Simulation summary

Within r2SCANh, AgSbSe3 (Pnma) is found to have a volume of 26.8 Å³/atom.
Within r2SCAN, hexagonal TiPtAl (P63/mmc) (spin-unpolarized) is found to have a volume of 15.2 Å³/atom.
monoclinic CuIn2PSe2 (Cc) was studied in HSE06, where its volume equals 25.2 Å³/atom.
Cd24ZnBe7Se32 (P-43m) was studied in r2SCAN+rVV10, where its volume equals 25.3 Å³/atom.
Within r2SCAN, Ag2MnF6 (P-3m1) is found to have a volume of 12.2 Å³/atom.
Within r2SCAN, monoclinic Sm2CuGe2O8 (Cm) is found to have a volume of 12.5 Å³/atom.
Within r2SCAN, monoclinic PdSiSe3 (C2/m) is found to have a volume of 25.6 Å³/atom.
Within r2SCAN, FeTa3S6 (P6322) is found to have a volume of 17.8 Å³/atom.
Within r2SCAN, CoCu3Al4 (Im-3m) is found to have a volume of 12.4 Å³/atom.
Within r2SCAN, hexagonal U2PtAl3 (P63/mmc) is found to have a volume of 18.6 Å³/atom.
Within r2SCAN, Nb3B4 (Immm) is found to have a volume of 10.5 Å³/atom. Measurements on Nb3B4 (Immm) find a volume of 10.97 Å³/atom (diffraction).
Within r2SCAN, SrCu2O2 (I41/amd) (no spin) is found to have a volume of 14.6 Å³/atom.
tetragonal SrNi2P2 (I4/mmm) was studied in r2SCAN+rVV10, where its volume equals 16.5 Å³/atom.
BiZr4Te3 (P-6m2) was studied in r2SCAN+D4, where its volume equals 24.6 Å³/atom.
Within HSE06+D3, orthorhombic Cd2ZnSe2S (Cmc21) is found to have a volume of 24.6 Å³/atom.
triclinic V5O9 (P1) was studied in r2SCAN+U, where its volume equals 10.1 Å³/atom. When V5O9 (P-1) is measured, the volume is 10.00 Å³/atom (diffraction).
Bi8Se3S9 (P-1) was studied in HSE06+D3, where its volume equals 24.3 Å³/atom.
rhombohedral MgCd3(CO3)4 (R-3) was studied in r2SCAN+rVV10, where its volume equals 10.7 Å³/atom.
monoclinic FeTa2S6 (C2/m) was studied in r2SCAN+U+rVV10, where its volume equals 20.2 Å³/atom.
hexagonal LiGa5 (P6/mmm) was studied in r2SCAN+rVV10, where its volume equals 18.9 Å³/atom.
Within r2SCAN+rVV10, tetragonal Th5BSb4 (I4/m) is found to have a volume of 30.1 Å³/atom.
Within r2SCAN, LaHf3N4 (P63/mmc) is found to have a volume of 12.9 Å³/atom.
Within r2SCAN+rVV10, tetragonal CuCd2GaTe4 (I-42m) is found to have a volume of 30.6 Å³/atom.
tetragonal MgZrN2 (I41/amd) was studied in LDA, where its volume equals 11.0 Å³/atom.
rhombohedral Zn8HfTi7F48 (R-3) was studied in r2SCAN0, where its volume equals 13.3 Å³/atom.
TbMg3 (Fm-3m) was studied in r2SCAN, where its volume equals 24.4 Å³/atom. As measured, TbMg3 (Fm-3m) has a volume of 24.27 Å³/atom (diffraction).
Within r2SCAN, orthorhombic Tl5Pb (Cmmm) is found to have a volume of 30.2 Å³/atom.
Within r2SCAN+rVV10, columbite-type zinc metavanadate is found to have a volume of 9.9 Å³/atom. In the lab, ZnV2O6 (C2) shows a volume of 11.07 Å³/atom (diffraction).
tetragonal AgZn2AlSe4 (I-4) was studied in r2SCAN+rVV10, where its volume equals 23.3 Å³/atom.
Within r2SCANh, tetragonal Bi8SnGe5O24 (I-4) is found to have a volume of 15.7 Å³/atom.
Within r2SCAN0, cubic magnesium hexafluorostannate (MgSnF6) (Fm-3m) is found to have a volume of 15.0 Å³/atom.
monoclinic BaCo3(P2O7)2 (P21/c) was studied in r2SCAN+U, where its volume equals 12.1 Å³/atom. In the lab, it shows a volume of 11.99 Å³/atom (293 K, diffraction).